Hf1 O8 Sr1 V2 [C2/m, monoclinic] by r²SCAN -> formation enthalpy -3.08 eV atom⁻¹
Pb4 S3 Se2 Sn1 [I4mm, tetragonal] by PET-OMAD-S (machine-learned potential) -> formation enthalpy -0.52 eV atom⁻¹
Ag2 Al3 Ni1 [P4/mmm, tetragonal] by HSE -> volume 14.8 Å^3/atom
K2AlInO4 [P2/m] by GGA-PBEsol -> G_VRH 61.37 GPa, VRH-averaged elastic modulus E 155.4 GPa, Voigt-Reuss-Hill Poisson ratio ν_VRH 0.266, polycrystalline longitudinal sound velocity 6.472 km s⁻¹, S-wave velocity of the polycrystalline material 3.654 km s⁻¹
calcium acetylide-III by AFQMC -> cohesive energy of the solid 5.782 eV atom⁻¹
Co1 In2 Ni1 [P4/mmm, tetragonal] by PET-OMat-S (machine-learned potential) -> volume 15.5 Å^3/atom
Mn1 Ti3 [Immm, orthorhombic] by r2SCAN+rVV10 -> volume 15.0 Å^3/atom
Ba1 Ca1 La1 Nb1 O6 [Cm, monoclinic] by SevenNet-l3i5+D3(BJ) (machine-learned potential) -> volume 15.3 Å^3/atom
Au1 Hg1 Pd4 Zr2 [Cmmm, orthorhombic] by PET-OMAD-S (machine-learned potential) -> S-wave velocity of the polycrystalline material 2.268 km s⁻¹, Debye temperature from elastic constants 296.3 K
SrGe2 [R-3m] by GGA-PBEsol (remark: doubtful) -> ab-plane unscreened plasma frequency 1.755 eV
ordered In₀.₅Ga₀.₅P [P3m1, trigonal] by GFN1-xTB (tight binding) -> volume 24.1 Å^3/atom
tellurobismuthite (bismuth(III) telluride), uniaxially strained by +3% along [11-20] by RS-DDH -> calculated electronic band gap 0.48 eV [measured: unstrained Bi2Te3 (rhombohedral tetradymite, R-3m): band gap = 0.13 eV (earlier experiments)]
ordered LiIn₀.₅Al₀.₅Se₀.₅S₁.₅ [P1, triclinic], +1.6% biaxial strain parallel to (001), zero out-of-plane strain by mBJ -> calculated minimum direct energy gap 3.736 eV
Mn1 S4 Se2 W2 [P3m1, trigonal] by PBEsol+SOC (remark: not the ground state) -> electronic DOS in a window of about ±0.2 eV centered on the Fermi energy 0.322 states/eV per atom, largest atomic spin magnetic moment 1.767 μ_B, max. abs. orbital moment on a single atom 0.047 μ_B
Al5 As4 In2 P3 [R3m, rhombohedral], biaxially strained by +1% in the (0001) plane by r²SCAN -> strain perpendicular to the (0001) plane -0.505 %
Ba2 O6 Rh1 Ta1 [Fm-3m, cubic] by HSE (remark: without LO-TO splitting) -> ω_max(Γ) 829 cm-1
Al1 As1 Bi2 Ga2 [P3m1, trigonal] by PET-MAD-S 1.6 (machine-learned potential) -> elastic tensor component C44 25.97 GPa, Voigt-Reuss-Hill Poisson ratio ν_VRH 0.260, polycrystalline longitudinal sound velocity 3.671 km s⁻¹, S-wave velocity of the polycrystalline material 2.091 km s⁻¹, Debye temperature from elastic constants 225.1 K
As1 La3 P1 Se1 [C2/c, monoclinic] by HSEsol+SOC -> volume 27.7 Å^3/atom
Na3 Nb1 S2 Se2 [Fmm2, orthorhombic] by HSE -> formation enthalpy -1.15 eV atom⁻¹
W2RhAl [I4/mmm] by vdW-DF-cx -> electronic DOS in a window of about ±0.2 eV centered on the Fermi energy 0.607 states/eV per atom, Fermi velocity averaged over the Fermi surface 5.172 10⁵ m/s
Ag7 In1 [Fm-3m, cubic] by r²SCAN -> electronic DOS in a window of about ±0.2 eV centered on the Fermi energy 0.191 states/eV per atom
Cs3RbAu2P2 [Pm] by GGA-PBEsol -> lowest optical phonon frequency at Γ (imaginary shown as negative) 32.66 cm-1
As1 Ba1 Be2 P1 [I4mm, tetragonal] by GGA-PBEsol -> volume 18.3 Å^3/atom
Al2 Ir1 Pt2 [P-3m1, trigonal], external pressure of 10 GPa by HSE -> volume 14.4 Å^3/atom